{"formula": "copper dichloride", "sg": "Pnnm, no. 58", "xc": "r2SCAN", "maximum magnetic moment on an individual atom [μ_B]": 0.57, "net magnetization [T]": 0.00, "E(lowest non-FM order) − E(FM) [meV per magnetic atom]": -5, "experiment": "CuCl2 (monoclinic layered, C2/m): ordered moment 0.5 μB (for Cu, 2 K, neutron powder diffraction)"}
{"formula": "InN₄Ti₅", "sg": "P6₃/mmc, no. 194", "xc": "r2SCAN", "remark": "the magnetic order is undecided", "maximum magnetic moment on an individual atom [μ_B]": 0.19, "net magnetization [T]": 0.05, "abs(P(EF)) [%]": 17, "E(lowest non-FM order) − E(FM) [meV per magnetic atom]": 1}
{"formula": "AlNb₂Ti", "sg": "P4₂/mmc, no. 131", "xc": "r2SCAN", "maximum magnetic moment on an individual atom [μ_B]": 0.35, "net magnetization [T]": 0.00, "abs(P(EF)) [%]": 0.00, "E(lowest non-FM order) − E(FM) [meV per magnetic atom]": -4}
{"formula": "MnNa₂O₂", "sg": "Immm, no. 71", "xc": "r2SCAN", "maximum magnetic moment on an individual atom [μ_B]": 2.66, "net magnetization [T]": 0.00, "E(lowest non-FM order) − E(FM) [meV per magnetic atom]": -68.6}